Formula & Space group & Case & Functional & Cell volume per atom [Å³ per atom] & expt. \\
\hline
As2S0.75Se2.25 & No. 14 & random solid solution & r2SCAN+rVV10 & 26 & - \\
Cr2O5 & No. 63 & - & r2SCAN+U+rVV10 & 14 & - \\
distorted perovskite HfS3Sr & - & - & r2SCAN & 23 & - \\
BiPt2Se3 & No. 164 & - & r2SCAN+rVV10 & 22 & - \\
Hg2SeTe & No. 122 & - & r2SCAN+rVV10 & 32 & - \\
MoO3 & No. 33 & - & r2SCAN & 14 & MoO3 (Pnma): volume = 12.68 Å³/atom (293 K, diffraction) \\
Ge2I6V & No. 12 & - & r2SCAN+U+rVV10 & 35 & - \\
Zr0.75Nb2.25Zn3N & No. 227 & random solid solution & r2SCAN & 14 & - \\
chalcopyrite ZnSnP2 & I-42d & - & r2SCAN & 23 & - \\
Gd1.75Y0.25WO6 & No. 19 & random solid solution & r2SCAN & 13 & - \\
Ge0.75Pb0.25Se & No. 62 & random solid solution & r2SCAN+rVV10 & 25 & - \\
BaPdSi3 & No. 107 & - & r2SCAN & 20 & - \\